DFT results

[hybrid DFT (HSE06)] rhombohedral Bi2FeAlO6 [No. 146], +2% (0001) biaxial strain (remark: not the ground state): net magnetization = 0.50 μB/atom
[DFT-PBE] SmPtCoGe2 [P4/nmm]: a = 4.157 Å, c-axis lattice parameter = 10.36 Å
[PET-MAD-S 1.6 (machine-learned potential)] trigonal GeSSe [No. 156] (remark: doubtful: it includes the strain energy of another functional's geometry): formation energy = -0.20 eV atom⁻¹
[B3LYP] monoclinic titanium orthosilicate (TiSiO4) [No. 3]: calculated E_g (direct) = 5.964 eV
[GW (G₀W₀@PBE)] beta-silicon carbide, +1.5% (001) biaxial strain: calculated energy gap = 1.87 eV; vs measured: unstrained SiC (F-43m): band gap = 2.3 eV
[DFT-PBE] Ti3V3C2N4 [C2/m]: cell volume per atom = 9.3 Å3/atom
[DFT-PBEsol] tetragonal BaLaCo2O6 [No. 123], in the ferromagnetic phase (remark: doubtful): net magnetization = 0.44 μB/atom; vs measured: Ba0.5La0.5CoO3 (P4/mmm): saturation moment per atom = 0.4 μB (5 K, SQUID magnetometry)
[GW (G₀W₀@PBEsol)] AlB4N3As2 [Cm]: calculated energy gap = 1.14 eV
[DFT (LDA)] tetragonal TaSiAs [No. 129]: cell volume per atom = 15.5 Å3/atom; vs measured: volume = 16.03 Å³/atom (diffraction)
[HSE06@PBE] normal spinel magnesium gallate, +1% (001) biaxial strain: calculated energy gap = 4.61 eV
[PBE+U] triclinic BaFeV3O10 [No. 2]: net magnetization = 0.00 μB/atom
[DFT (r2SCAN)] monoclinic ThCN [No. 12], -1% (100) biaxial strain: cell volume per atom = 16.8 Å3/atom
[DFT-PBEsol] rhombohedral HgSnSeTe [No. 160]: density = 8.236 g/cm3, mean nearest-neighbor separation = 2.948 Å, a = 4.228 Å, c-axis lattice parameter = 20.55 Å, ⟨d⟩ from the Hg site to its 6 NNs = 2.976 Å
[DFT-PBE] rhombohedral IGZO (InGaZnO4) [No. 160], +1.6% uniaxial deformation along [11-20]: strain energy E_s = 1.328 meV atom⁻¹, σ (uniaxial, tension positive) = 2.272 GPa
[GFN1-xTB (tight binding)] trigonal GeSi2 [No. 164], -2.4% (0001) biaxial strain: strain energy E_s = 14.92 meV atom⁻¹, mean in-plane stress (negative in compression) = -4.534 GPa
[DFT (r2SCAN)] Zr2HfO6 [P-3m1]: calculated E_g (direct) = 4.221 eV
[SevenNet-l3i5+D3(BJ) (machine-learned potential)] monoclinic SnSiO3 [No. 8]: cell volume per atom = 12.7 Å3/atom
[PET-OMAD-S (machine-learned potential)] trigonal K2PdC2 [No. 164], -0.75% (10-10) biaxial strain: cell volume per atom = 23.2 Å3/atom
[DFT-PBEsol] orthorhombic Cd3SeTe2 [No. 44], +1.5% (010) biaxial strain: calculated energy gap = 0.45 eV
[GFN1-xTB (tight binding)] rhombohedral molybdenum disulfide, -0.75% (0001) biaxial strain (remark: doubtful: it relaxed to a cell whose proportions differ from the given one's by over 8%): strain energy E_s = 1.214 meV atom⁻¹, mean in-plane stress (negative in compression) = -1.455 GPa
[PET-OMat-S+D3(BJ) (machine-learned potential)] monoclinic ordered MoS1.5Se0.5 [No. 11], +1.5% uniaxial deformation along [010]: strain energy E_s = 2.162 meV atom⁻¹, σ (uniaxial, tension positive) = 2.555 GPa
[SevenNet-l3i5 (machine-learned potential)] Mg2Zn2S3Se [P3m1], on the lattice of Cd2Zn2S3Se: modulus of rigidity (Hill average) = 21.09 GPa, polycrystalline Young's modulus (Hill) = 54.51 GPa, elastic constant C11 = 72.09 GPa, elastic constant C12 = 30.97 GPa, elastic constant C13 = 24.59 GPa, elastic constant C33 = 90.34 GPa
[rev-vdW-DF2] monoclinic Mg2CuGeO4 [No. 8]: density of states within about 0.2 eV of the Fermi energy = 0.324 states/eV per atom
[DFT-PBEsol] cubic Cs2KYCl6 [No. 225]: calculated energy gap = 5.15 eV